First-principles data

PbB2S4 (I422) (temperature: 300) was studied in Boltzmann equation in PET-MAD, on a structure that the potential relaxed and DFT didn't, where its wave-like tunneling fraction of κL at 300 K from the Boltzmann transport equation with a machine learning potential equals 6 %, its four-phonon scattering fraction for heat-carrying phonons at 300 K (BTE, MLIP) equals 12 % and its thermal-conductivity-weighted median phonon mean free path at 300 K from the BTE with a machine-learning interatomic potential equals 12.6 nm.
LuAlCO (P3m1) was studied in r²SCAN, where its ΔHf equals -1.87 eV/atom.
Within r²SCAN, lithium calcium silicate (I-42m) (temperature: 300) is found to have a largest eigenvalue of κ_lat (r2SCAN, phonon BTE, T = 300 K) of 8.85 W/(m K), an isotropic average of the lattice thermal conductivity tensor at 300 K without isotopic disorder (phonon Boltzmann equation, r2SCAN meta-GGA) of 7.98 W/(m K), a fractional four-phonon contribution to the inverse lifetime of heat-carrying phonons at 300 K from Boltzmann transport theory at the r2SCAN level of 13 % and a phonon mean free path at 50% cumulative lattice thermal conductivity at 300 K (BTE, r2SCAN) of 20.8 nm.
Within r²SCAN, BaMgHg (P4/nmm) is found to have an average volume per atom of 32.5 Å³ per atom.
Within r²SCAN, NaLi2Bi (Fm-3m) is found to have an average volume per atom of 21.1 Å³ per atom.
CaMg2Au (Cmcm) was studied in isotropic Eliashberg theory in PBEsol, where its Tc (isotropic Migdal–Eliashberg) equals 0.0 K.
BaIn2 (Imma) was studied in r²SCAN, where its average volume per atom equals 32.6 Å³ per atom.
Hf2B3Cl (P-3m1) was studied in r²SCAN, where its net spin moment equals 0.00 μB per atom.
ScZr2O5Br (Pmmn) was studied in r2SCAN+D4, where its lowest optical phonon frequency at Γ equals -58 cm^-1 and its highest zone-centre vibrational frequency including the LO shift equals 719 cm^-1.
Pd2Hg (Cmmm) was studied in r²SCAN, where its ρ(300 K) equals 6.6 micro-ohm cm.
Within HSE06, KLi2Sb (Fm-3m) is found to have a calculated minimum direct band gap of 2.38 eV, a mass per unit volume of 3.13 g/cm³ and an E_compound − E_competing phases of 78 meV atom⁻¹.
Within r2SCAN+U, La2CoGaO6 (R-3) is found to have a bulk modulus B0 of 195 GPa.
Sc4Os7Ge6 (Im-3m) was studied in r²SCAN, where its mass per unit volume equals 12.03 g/cm³, its cohesive energy of the solid equals 6.14 eV/atom and its density of states at the Fermi energy equals 0.866 per eV per atom.
FrHBr2 (C2/m) was studied in r²SCAN, where its ΔHf equals -1.14 eV/atom.
CaNbOF5 (I4mm) was studied in r²SCAN, where its calculated energy band gap equals 4.96 eV.
Within r2SCAN+rVV10, CuInSnTe4 (I-4) is found to have a ΔHf of -0.26 eV/atom.
YCI (C2/m) was studied in r2SCAN+rVV10, where its minimum plasma energy ħω_p over all directions equals 0.59 eV, its maximum directional plasma frequency ωp,max equals 4.24 eV, its root mean square Fermi velocity equals 4.87 10⁵ m/s, its resistivity × mean free path (ρλ) equals 33.3 10⁻¹⁶ Ω m², its resistivity times electron mean free path along the axis where the product is smallest equals 17.5 10⁻¹⁶ Ω m² and its resistivity scaling figure of merit ρ0 × λ (worst axis) equals 335.8 10⁻¹⁶ Ω m².
LiBiCl4 (P21/c) was studied in r2SCAN+rVV10, where its calculated minimum direct band gap equals 3.08 eV.
Within PET-MAD, harmonic (on a structure that the potential relaxed and DFT didn't), sodium hydride (Fm-3m) (element: Na) is found to have a lowest zone-center optical phonon frequency (MLIP, imaginary shown as negative) of 485 cm^-1, an ω_max(Γ) (MLIP, no LO-TO splitting) of 485 cm^-1, a phonon ω_min over cell-doubling q (ML potential, < 0 if imaginary) of 123 cm^-1, a most negative phonon frequency (MLIP, 0 if no imaginary modes) of 0 cm^-1, an upper limit of the phonon spectrum predicted by an ML potential of 894 cm^-1 and a mean phonon frequency ⟨ω⟩ (MLIP) of 424 cm^-1. Measurements on it find a highest zone-centre phonon of 500.3 cm⁻¹ (powder, zone-centre TO phonon).
molybdenum sulfide selenide (P-3m1) was studied in HSE06+D3, where its calculated minimum direct band gap equals 2.15 eV, its mass per unit volume equals 6.47 g/cm³ and its E_compound − E_competing phases equals 10 meV atom⁻¹.
B2 LuRh was studied in r2SCAN, from the optical spectrum, where its Drude plasma frequency equals 5.02 eV.
Cs2NiSb2 (Cmmm) was studied in HSE06, where its calculated energy band gap equals 0.00 eV.
Sr2VN3 (C2/c) was studied in r2SCAN+rVV10, where its average volume per atom equals 15.8 Å³ per atom.
PdRhO2 (R-3m) was studied in r²SCAN, where its ΔHf equals -0.74 eV/atom.
BaSeO4 (I41/a) was studied in PBEsol, at 300 K with vibrations, where its mean atomic volume at T = 300 K from the PBEsol functional with lattice vibrations equals 15.85 Å³ per atom. Experimentally, BaSeO4 (Pnma) has a volume of 15.65 Å³/atom (diffraction).
Within r²SCAN, K2CuTaO4 (P4/mmm) is found to have a calculated energy band gap of 1.96 eV.
HgICl (Pmm2) was studied in r2SCAN+D4, where its calculated minimum direct band gap equals 1.28 eV.
Within HSE06, Cu2WSe4 (I-42m) is found to have a calculated minimum direct band gap of 2.21 eV.
Within r2SCAN, averaged at 300 K, Mg2Mn3Se3S2 (I4/mmm) is found to have an average hole effective mass of 0.39 m_e.
Within r2SCAN+rVV10, for the best-conducting or the mean polarisation, ZrTiRh (I4mm) is found to have a lowest plasmon energy (best-conducting or mean polarization) of 10.10 eV.
chalcopyrite CuInS2 (I-42d) was studied in r²SCAN, where its r2SCAN electronic dielectric constant equals 9.22. As measured, it has an electronic permittivity of 6.3 (chalcopyrite, from refractive index squared).
Within HSE06+D3, Cd3ZrSe2Cl6 (P2) is found to have a calculated minimum direct band gap of 2.62 eV, a mass per unit volume of 4.04 g/cm³ and an E_compound − E_competing phases of 34 meV atom⁻¹.